DFT results

Al1 In1 N2 (space group P3m1, No. 156), neutral In self-interstitial (Inᵢ), supercell of 36 atoms by GGA-PBEsol -> largest displacement magnitude among host-lattice atoms 1.393 angstrom
O4 Ta1 W1 (space group Cmmm, No. 65), (010)-oriented surface, film 14.1 angstroms in thickness by GGA-PBEsol -> surface energy 1.38 J/m^2
Mg1 O3 Ti1 (space group C2/m, No. 12), (001)-oriented surface, film 19.1 angstroms in thickness by GGA-PBEsol -> EA 3.63 eV
Cu1 O1 (space group P4₂/mmc, No. 131), (101)-oriented surface, film 5.0 angstroms in thickness by BLYP -> electronic density of states near the Fermi level (within about 0.2 eV) 0.636 states/eV per atom
Ca1 Co1 Mn1 P2 (space group I4̄m2, No. 119), (100)-oriented surface, film 5.7 angstroms in thickness by GGA-PBEsol (remark: doubtful) -> mean NN distance 2.319 angstrom, extent of the slab's atomic coordinates along the surface normal 4.139 angstrom, shortest interatomic distance 2.119 angstrom
α-cristobalite GeO₂ (space group P4₁2₁2, No. 92) by GGA-PBE -> electron effective mass 0.47 m₀
2H-LaBr2 (space group P63/mmc), sheet, 3 layers by PBE+D3(BJ) -> electron work function 4.04 eV
Bi3 Sb1 V6 (space group R3m, No. 160) by DFT-LDA -> cell volume per atom 17.8 Å³/atom
orthorhombic SiP, 2D form, N = 2 layers by MS2 -> EA 3.87 eV
rock-salt ZrN by r²SCAN -> cell volume per atom 12.1 Å³/atom [experimental value: volume 11.99 Å³/atom (diffraction)]
C1 N4 Ti5 (space group C2/m, No. 12), neutral N vacancy (VN) (site 1 of 2), 30-atom simulation cell, with respect to the elemental phases by DFT-LDA -> E_f 3.45 eV
Al1 As2 Ga1 (space group P3m1, No. 156) by HSE -> theoretical largest energy gap near the Fermi level 1.704 eV, theoretical occupied-unoccupied gap 1.704 eV
SnGeSe2, sheet by HSE -> theoretical energy gap 1.36 eV
rock-salt HfN (space group Fm-3m), (001) surface, 11.2 Å film by PW91 (remark: doubtful: it includes the strain energy of another functional's geometry) -> surface energy 1.43 J/m^2
Hf1 O4 Sn1 (space group C2/m, No. 12), (110)-oriented surface, film 11.3 angstroms in thickness by SevenNet-0 (machine-learned potential) -> surface energy 0.83 J/m^2
Cl6 K5 Rb1 (space group C2/m, No. 12), (010)-oriented surface, film 13.4 angstroms in thickness by HSE06@PBE -> theoretical energy gap 5.66 eV